Formula	Symmetry	Case	expt.	Functional	Remark	EA [eV]
CuCdGaS3	Cm	(010)-oriented surface, thickness t = 7.7 Å	-	r2SCAN meta-GGA	-	3.81
YAlN2	Pna21	(010)-oriented surface, thickness t = 10.5 Å	-	sX-LDA	-	1.94
Na4InBr5	-	(100) film, about 14 Å thick ({310} on the underlying cubic axes), with Ag for the outermost Na	-	optB88-vdW	-	3.61
Na2InGaSe4	I-4	(100) surface, 13.4 Å film	-	HSE06 hybrid DFT	-	3.81
MgZn2Se2Te	Imm2	(100)-oriented surface, thickness t = 8.3 Å	-	HISS	-	3.17
Cs2LiSb	Cmcm	(010)-oriented surface, thickness t = 21.8 Å	-	HISS	-	2.05
LiSrP	P-6m2	(11-20)-oriented surface, thickness t = 10.6 Å	-	HSE06 hybrid DFT	-	2.37
Sr2PdO3	Immm	(001)-oriented surface, thickness t = 12.7 Å	-	DFT (PBEsol)	-	2.53
SrGe2P2	R-3m	sheet, 2 layers	-	HISS	doubtful: this k-mesh is coarse for a metal	3.72
SnSi2Ge3	Cmc21	(010)-oriented surface, 10.5 Å layer with hydrogen surface passivation	-	WC	-	3.76
BaN3Cl	P21/m	(010)-oriented surface, thickness t = 6.7 Å	-	BEEF-vdW	-	1.95
ZrSe2	R-3m	sheet, 2 layers	ZrSe2 (P-3m1): electron affinity = 5.02 eV ((001) face, photoemission threshold minus known band gap)	DFT-LDA	-	5.48
BeCN2	I-4m2	(100) surface, 8.9 Å film	-	HSE06 hybrid DFT	-	1.48
AlSnO3	P-31m	(10-11) surface, 10.8 Å film	-	DFT (PBEsol)	-	5.47
ZrSeTe	-	sheet	-	r2SCAN+D3(BJ)-ATM	-	4.87
Cs2K2HgSb2	R-3m	(11-20) surface, 15.2 Å film	-	HSE06 hybrid DFT	-	2.05
InGaBi2	I-42d	(110)-oriented surface, thickness t = 6.9 Å	-	r2SCAN meta-GGA	-	4.16
BaSnS3	Pnma	(001)-oriented surface, thickness t = 7.3 Å	-	r2SCAN meta-GGA	-	3.43
Sn2S3	P21/m	isolated sheet, layer count 2	Sn2S3 (Pnma): electron affinity = 3.56 eV (single crystal, 300 K, XPS and IPES)	r2SCAN+rVV10	-	4.68
HfSSe	C2/m	isolated sheet, layer count 2	-	r2SCAN+D3(BJ)	-	5.12
ThZrTiO6	Cm	(010)-oriented surface, thickness t = 7.8 Å	-	r2SCAN+rVV10	-	2.66
GeSi3	I-42d	(110)-oriented surface, 7.8 Å layer with hydrogen surface passivation	-	TASK	-	2.98
MgHg2SSe2	Cmc21	(110) surface, 12.6 Å film	-	DFT (PBEsol)	-	4.54
SrTcO3	C2/m	(100)-oriented surface, thickness t = 6.1 Å	-	HLE17	-	3.84